Simulation summary

formula & space group & expt. & method & result \\
\hline
cubic potassium thioantimonite & P2$_{1}$3 & - & DFT-r2SCAN & bulk modulus 18 GPa \\
Sc4S3 & Cmmm & - & DFT-PBEsol & phonon-limited resistivity at 300 K along the best direction 29.16 μΩ cm; ratio of the highest to the lowest resistivity by direction 2.36; phonon-limited resistivity at 77 K by Ziman's formula 4.52 μΩ cm; rise of the phonon-limited resistivity with temperature at 300 K 0.387 % per K; Drude lifetime of the electrons at 300 K 14.5 fs; plasma energy in PBEsol 2.92 eV \\
orthorhombic Sr$_{5}$Nb$_{5}$O$_{17}$ & Pnnm & volume 13.62 Å³/atom (295 K, diffraction) & DFT-r2SCAN & volume 13.7 Å³/atom \\
monoclinic ScNb$_{4}$C$_{4}$ & C2/m & - & DFT-r2SCAN & formation energy -0.72 eV/atom \\